Calculated properties

With r2SCAN, we obtain for CoGe (cobalt monogermanide) [P6/mmm] a volume of 13.5 Å³ per atom.
Calculations on magnesium molybdenum nitride (MgMoN2) [P63/mmc] (biaxial ε_∥ = -4.5%, (10-10) plane) with AM05 yield a volume of 9.0 Å³ per atom. Experimentally, unstrained MgMoN2 (P63/mmc) has a volume of 9.68 Å³/atom (298 K, diffraction).
Calculations on Sc2Zr2FeRuCo2 [I4mm] (biaxial ε_∥ = +1.2%, (001) plane) with PET-OMat-S (machine-learned potential) yield a volume of 16.4 Å³ per atom.
With HSE06, we obtain for HgZn3SeTe3 [Pmm2] a volume of 28.9 Å³ per atom.
Calculations on BaPb2Te3 [Immm] with PBEsol yield a volume of 36.3 Å³ per atom.
With vdW-DF2, we obtain for Sc2Br4ICl [Cm] a volume of 33.6 Å³ per atom.
Calculations on GaAl2B2N5 [R3m] with PBEsol yield a volume of 8.8 Å³ per atom.
Calculations on CaMgIn4O8 [Pm] with PBEsol+D3(BJ) (remark: doubtful: it relaxed to a cell whose proportions differ from the given one's by over 8%) yield a volume of 13.5 Å³ per atom.